NbReS₄ [P-6m2] by DFT-r2SCAN (remark: doubtful: it includes the strain energy of another functional's geometry) => heat of formation -0.77 eV atom⁻¹
TiPtZn₂ [Fm-3m] by MACE-MPA-0 (machine-learned potential) => lowest zone-centre optic mode frequency (negative when imaginary) 93.46 1/cm
B2 AuTi by MS2 => net spin moment 0.53 μ_B/atom
t-selenium, (11-20) in-plane biaxial strain of +2.4% by PBE+D3(BJ) => calculated E_g^dir 0.286 eV; vs expt.: unstrained Se (P3221): smallest direct gap = 1.95 eV (at an unstated temperature)